DFT results

Calculations on a (010)-oriented HfMoSi surface (Pnma) (5.2 Å thin film) with DFT (PBE) yield a work function Φ of 3.6 eV.

Calculations on an atomically thin sheet of BiSbTe₃ (P2₁/m) (1L) with DFT-LDA yield an IP of 5.4 eV.

With DFT (r2SCAN), we obtain for substitutional Sc on the Hf site (Sc(Hf)) in rocksalt hafnium nitride (1 out of 27) an electronic density of states near the Fermi level (within about 0.4 eV) of 0.264 states/eV per atom.

With rigid-ion Morse (force field), we obtain for Ti₂SiO₆ (C2) a V/N of 17 Å³/atom.

With PBEsol+D3, we obtain for a neutral P vacancy (V(P)) (next to 1 Al and 3 Ga) in ordered Ga₀.₅Al₀.₅P (R3m) (supercell of 32 atoms) (remark: doubtful) a net μ_spin per cell of 0.104 Bohr magnetons and a maximum local spin moment of 0.007 Bohr magnetons.

Calculations on TiMo₃S₄Se₄ (Pmm2) with DFT (r2SCAN) yield an electronic density of states near the Fermi level (within about 0.4 eV) of 0.289 states/eV per atom.

Calculations on substitutional Bi on the Ti site (Bi(Ti)) in ordered Zr₀.₅Ti₀.₅O₂ (P2₁) (1 out of 4) with LAK yield a calculated maximum bandgap in the neighbourhood of the Fermi energy of 1.927 eV and a calculated ε(lowest unoccupied) − ε(highest occupied) of 0.078 eV. Measurements on undoped Zr0.5Ti0.5O2 (alloy, Pbcn) find a band gap of 3.65 eV (diffuse reflectance at room temperature).

Calculations on a (100)-oriented MnP-type iridium monosilicide surface (Pnma) (11.1 Å thin film) with DFT (r2SCAN) yield an electronic density of states near the Fermi level (within about 0.2 eV) of 0.580 states/eV per atom.